cubic Ta$_{7}$Ir (Pm$\bar{3}$, No. 200)
functional: HSE
E$_{f}$: -0.32 eV per atom

V6AgSe8 (R-3)
functional: rMS-RPBEl
E$_{f}$: -0.55 eV per atom

CaCl₄Mn (P2/m)
functional: r2SCAN+rVV10
E$_{f}$: -2.19 eV per atom

Ni4Cu3 (I4/mmm)
functional: r²SCAN
E$_{f}$: 0.04 eV per atom

monoclinic BaSbTe$_{2}$F (C2/m, No. 12)
functional: PET-MAD-S 1.6+D3(BJ) (machine-learned potential)
E$_{f}$: -1.76 eV per atom

orthorhombic FeAs$_{3}$O$_{7}$ (C222$_{1}$, No. 20)
functional: AM05
remark: not the ground state
E$_{f}$: -1.02 eV per atom

tetragonal NiAg$_{6}$ (I4/mmm, No. 139)
functional: GGA-PBEsol
remark: doubtful: the cells may differ in a second way, such as a distortion that only some of them made, so their differences needn't come from the stated change
E$_{f}$: 0.08 eV per atom

tetragonal CoRh$_{4}$Ni$_{2}$Cu (P4mm, No. 99)
functional: r²SCAN
remark: doubtful
E$_{f}$: 0.05 eV per atom

tetragonal GdSbO$_{4}$ (I4$_{1}$/a, No. 88)
functional: GGA-PBEsol
E$_{f}$: -2.37 eV per atom

hexagonal Mn$_{2}$N (P6$_{3}$/mmc, No. 194)
functional: GGA-PBEsol
E$_{f}$: -0.48 eV per atom

trigonal La$_{2}$PBr$_{2}$ (P$\bar{3}$m1, No. 164)
functional: RPA@r2SCAN
E$_{f}$: -2.03 eV per atom

rhombohedral Hg$_{5}$Be$_{2}$Te$_{7}$ (R$\bar{3}$m, No. 166)
functional: r²SCAN
E$_{f}$: 0.04 eV per atom

orthorhombic LaSb$_{2}$ (Cmmm, No. 65)
functional: r²SCAN
remark: doubtful: it includes the strain energy of another functional's geometry
E$_{f}$: -0.97 eV per atom
lab value: LaSb2 (Cmce): formation enthalpy -276 kJ/mol (300 K, direct-reaction isoperibol calorimetry)

rhombohedral TiNb$_{2}$CrN$_{4}$ (R3m, No. 160)
functional: RPA@PBEsol
remark: doubtful: it includes the strain energy of another functional's geometry
E$_{f}$: -1.04 eV per atom

trigonal ZrSnS$_{2}$Se$_{2}$ (P$\bar{3}$m1, No. 164)
functional: rev-vdW-DF2
E$_{f}$: -0.97 eV per atom

rhombohedral Sc$_{2}$FeVO$_{6}$ (R3, No. 146)
functional: GGA-PBEsol
remark: doubtful
E$_{f}$: -2.71 eV per atom

PbSi4C7 (Amm2)
functional: r²SCAN
remark: doubtful: it includes the strain energy of another functional's geometry
E$_{f}$: 1.12 eV per atom

monoclinic Ni$_{3}$ZnAg$_{2}$Cu$_{9}$ (Cm, No. 8)
functional: r²SCAN
E$_{f}$: 0.08 eV per atom

cubic BaMoS$_{3}$ (Pm$\bar{3}$m, No. 221)
functional: rMS-RPBEl
E$_{f}$: -0.98 eV per atom

tetragonal Ta$_{5}$WRu$_{4}$ (P4/mmm, No. 123)
functional: r2SCAN+SOC
E$_{f}$: -0.33 eV per atom

ZnTi2Te4 (C2/m)
functional: vdW-DF-C09
E$_{f}$: -0.55 eV per atom

orthorhombic PbCd$_{2}$SnSe$_{4}$ (Pmmm, No. 47)
functional: GGA-PBEsol
E$_{f}$: -0.45 eV per atom

rhombohedral LiRuBi$_{2}$O$_{6}$ (R3, No. 146)
functional: AM05
remark: not the ground state; doubtful: it includes the strain energy of another functional's geometry
E$_{f}$: -1.26 eV per atom

MgPt2Si2 (Cmcm)
functional: r²SCAN
E$_{f}$: -0.72 eV per atom

tetragonal TiZnGa$_{2}$ (P4/mmm, No. 123)
functional: HSE
E$_{f}$: -0.41 eV per atom

tetragonal Na$_{2}$SnBrI$_{3}$ (I4mm, No. 107)
functional: r²SCAN
E$_{f}$: -1.09 eV per atom

LaFe2Sn (P63/mmc)
functional: GGA-PBEsol
E$_{f}$: -0.11 eV per atom

tetragonal LaIr$_{2}$Ga$_{2}$ (I4/mmm, No. 139)
functional: GGA-PBEsol
E$_{f}$: -0.70 eV per atom

CaLa2PbO6 (R-3)
functional: GGA-PBEsol
E$_{f}$: -2.66 eV per atom

cubic Mn$_{3}$Sn (Pm$\bar{3}$m, No. 221)
functional: TM
remark: not the ground state
E$_{f}$: 0.03 eV per atom

rhombohedral Ti$_{3}$FeTe$_{6}$ (R$\bar{3}$, No. 148)
functional: GGA-PBEsol
E$_{f}$: -0.61 eV per atom

rhombohedral Sc$_{5}$Hf$_{3}$C$_{8}$ (R$\bar{3}$m, No. 166)
functional: r2SCAN+rVV10
remark: doubtful: it includes the strain energy of another functional's geometry
E$_{f}$: -0.69 eV per atom